Ti₄RuAu in P4/mmm, uniaxial strain ε = +1.2% along [001] by PBEsol → volume 15.7 Å³/atom
GaBN₂ in R3m by G0W0+BSE → refractive index at 589 nm with excitons 2.318
Ir₃B₂ in Imma by vdW-DF3-opt1 (remark: doubtful: it includes the strain energy of another functional's geometry) → formation energy -0.19 eV/atom
Sr₃RuS₆ in R3̄c by AM05 (remark: doubtful: it includes the strain energy of another functional's geometry) → formation energy -1.17 eV/atom
hexagonal HgO, uniaxial strain ε = +2% along [112̄0] by PET-OMAD-S+D3(BJ) (machine-learned potential) → volume 15.5 Å³/atom [measured: unstrained HgO (Imm2): volume = 16.13 Å³/atom (diffraction)]
FeCoPI, 2D form, biaxial in-plane strain ε = +2% by optB88-vdW (remark: doubtful) → energy relative to the unstrained cell 7.487 meV/atom, mean in-plane stress, positive in tension 1.558 N/m
CdSbSe₂Cl in C2/m, at the lattice parameters of CdSbS₂Cl by r2SCAN → elastic Debye temperature 221.2 K
WPtGe in Pnma by HSE06 → theoretical band gap 0.00 eV
RhAg3Cu4 in P2/m, +1.6% biaxial strain in the (001) plane by HSE06 → theoretical band gap 0.00 eV
rhombohedral perovskite LaGaO₃, [0001]–[11̄00] shear strain: +3.6% by PBEsol → hole mass (harmonic mean over directions) 1.280 m_e, energy relative to the unstrained cell 3.409 meV/atom, shear stress 2.699 GPa
Ag2HgGeSeTe3 in Cm, Cm order with 50% unlike pairs by PBEsol → theoretical band gap 0.00 eV
L10 AuCu, uniaxial strain ε = -0.8% along [110] by WC (remark: doubtful) → mean Fermi velocity 9.298 10⁵ m/s
CdMoF₆ in R3̄, biaxial ε_∥ = +1.6%, (0001) plane by r2SCAN+rVV10 → magnetic moment 0.25 μB/atom
ZrNi3Si2 in C2/m by r2SCAN-L → theoretical band gap 0.00 eV
Pu₂Rh₂In in P4/mbm, [110]–[001] shear strain: +4.5% by LDA → magnetic moment 1.93 μB/atom
ZrPtS₃Se in Pm by GW (G₀W₀@HSE06) → onset of strong absorption (10 per μm) 2.342 eV, reflectance at 589 nm 34.23 %, refractive index at 589 nm 3.810, extinction coefficient at 589 nm 0.186, refractive index at 193 nm 2.403, extinction coefficient at 193 nm 1.941